Calculated properties

Formula  Space group  System  expt.  Theory  Remark  Result
FeCu$_2$GeSe$_4$  Pmn2$_1$, no. 31  -  -  GAM  not the ground state  maximum atom-resolved spin moment 3.298 μB
Au$_2$U  Cmmm, no. 65  -  -  PBEsol  -  magnetization M 0.00 μB/atom
Al$_8$C$_2$S$_7$O  Cm, no. 8  (010) biaxial strain, ε$_∥$ = +1.5%, ε$_⊥$ = 0  -  DD-RSH-CAM  -  theoretical smallest direct gap 3.553 eV
ordered Cd$_{0.75}$Hg$_{0.25}$Se$_{0.25}$S$_{0.75}$  Imm2, no. 44  -  -  r2SCAN  -  formation energy per atom -0.63 eV atom⁻¹
Nb$_2$Se$_3$  P2$_1$/m, no. 11  +1.2% biaxial strain parallel to (100)  -  PBEsol+D3(BJ)-ATM  -  near-Fermi-level density of states (DOS, window half-width ≈ 0.2 eV) 0.441 states/eV per atom; strain energy 3.066 meV per atom; ⟨σ$_∥$⟩ (tension positive) 2.145 GPa
ordered Zr$_{0.5}$Ti$_{0.5}$GeO$_4$  I$\bar{4}$, no. 82  +1.2% biaxial strain parallel to (001)  -  rigid-ion Morse (force field)  -  strain energy 5.321 meV per atom; ⟨σ$_∥$⟩ (tension positive) 6.559 GPa
Na4Ta3NbO12  Im-3m  -  -  r2SCAN  doubtful  m$_h$* (harmonic average over directions) 1.588 m₀
BiAlTe  Pnma, no. 62  -  -  r2SCAN  -  V/N 33.1 Å³ per atom
Cd$_3$SeTe$_2$  I4/mmm, no. 139  -  -  WC  without LO-TO splitting  ω$_{max}$(Γ) 136 cm-1
Pt$_6$Fe$_5$Mn  Cmmm, no. 65  -  -  SevenNet-0 (machine-learned potential)  not the ground state; without LO-TO splitting  ω$_{max}$(Γ) 185 cm-1
beta-Al2TiO5  Cmcm  +2% uniaxial strain along [001]  -  PBEsol  -  V/N 10.3 Å³ per atom
CsRbMnCl4Br2  I-4m2  on the lattice of CsKMnCl4Br2  -  r2SCAN  -  magnetization M 0.33 μB/atom
InCdPdPt  Pmmm, no. 47  -  -  PET-OMAD-S (machine-learned potential)  -  modulus of rigidity (Hill average) 34.14 GPa; VRH Young's modulus 94.74 GPa; Poisson's ratio (Voigt–Reuss–Hill average) 0.388; longitudinal acoustic velocity (polycrystalline average) 3.781 km s⁻¹; transverse elastic wave velocity in the polycrystal 1.620 km s⁻¹; θ$_D$^el 212.5 K
GaZnMn$_4$C$_2$  P$\bar{6}$m2, no. 187  -  -  MACE-MPA-0 (machine-learned potential)  -  formation energy per atom -0.16 eV atom⁻¹
NbCsS$_2$  P$\bar{6}$m2, no. 187  -  -  vdW-DF-C09  -  elastic stiffness constant C$_{33}$ 197.4 GPa; elastic stiffness constant C$_{44}$ 44.89 GPa; Poisson's ratio (Voigt–Reuss–Hill average) 0.247; longitudinal acoustic velocity (polycrystalline average) 5.145 km s⁻¹; transverse elastic wave velocity in the polycrystal 2.983 km s⁻¹; θ$_D$^el 353.6 K
tetragonal NbYO$_4$  -  under 1.5 GPa  NbYO4 (C2/c) at ambient pressure: volume 12.22 Å³/atom (diffraction)  HSE06  -  V/N 12.2 Å³ per atom
Sn$_2$Hf  P6$_4$22, no. 181  -  -  MACE-MPA-0 (machine-learned potential)  -  V/N 22.6 Å³ per atom
Cd5Hg2Se7  R3m  -  -  r2SCAN  -  formation energy per atom -0.60 eV atom⁻¹
CoSi2  C2/m  -  CoSi2 (Fm-3m): formation enthalpy -24.6 kcal/mol (298 K)  r2SCAN  -  formation energy per atom -0.24 eV atom⁻¹
ZnCoSr$_3$O$_6$  R$\bar{3}$c, no. 167  non-spin-polarized  ZnCoSr3O6 (R-3c): volume 13.04 Å³/atom (295 K, diffraction)  PBEsol  -  V/N 12.6 Å³ per atom
PbHg2ZnTe4  I-4  -  -  HSE06  -  V/N 36.6 Å³ per atom
YGe$_3$  I4/mmm, no. 139  -  -  HSE06  -  bulk elastic modulus 70 GPa
W2B3  Imm2  +0.5% biaxial strain in the (100) plane  -  SevenNet-0 (machine-learned potential)  -  V/N 10.0 Å³ per atom
GeSeS  P-4m2  -  -  rev-vdW-DF2  doubtful: the cell is unstable against strain in DFT  modulus of rigidity (Hill average) 14.39 GPa; VRH Young's modulus 37.48 GPa; elastic stiffness constant C$_{11}$ 111.5 GPa; elastic stiffness constant C$_{12}$ 10.90 GPa; elastic stiffness constant C$_{13}$ 16.02 GPa; elastic stiffness constant C$_{33}$ 28.30 GPa
Au$_7$Ru  I4/mmm, no. 139  -  -  SevenNet-0 (machine-learned potential)  doubtful  bulk elastic modulus 132 GPa
Mn$_2$CaK$_2$Te$_4$  Cm, no. 8  -  -  PBEsol  -  electron band mass 3.71 m₀
WNbGe$_2$Si$_2$  C2/m, no. 12  +1.6% biaxial strain parallel to (001)  -  revTPSS  -  near-Fermi-level density of states (DOS, window half-width ≈ 0.2 eV) 0.256 states/eV per atom
Sn5S3Se2  Immm  -  -  r2SCAN  doubtful: it includes the strain energy of another functional's geometry  formation energy per atom -0.39 eV atom⁻¹
FeLaSi  P4/nmm, no. 129  -1.5% biaxial strain parallel to (100)  -  r²SCAN+SOC  -  V/N 19.6 Å³ per atom
TlCdSbBr6  P312  -  -  vdW-DF3-opt2  -  m$_h$* (harmonic average over directions) 2.576 m₀
GeAs2S2Te2  Pmm2  -  -  r2SCAN  -  V/N 25.7 Å³ per atom
HfZr3S4Se4  P3m1  -  -  HSE06+D3(BJ)  -  theoretical smallest direct gap 1.440 eV